First-principles data

[r2SCAN] antifluorite sodium monoxide: incompressibility = 53 GPa [measured: bulk modulus 55.6 GPa (synchrotron powder X-ray diffraction in a diamond anvil cell)]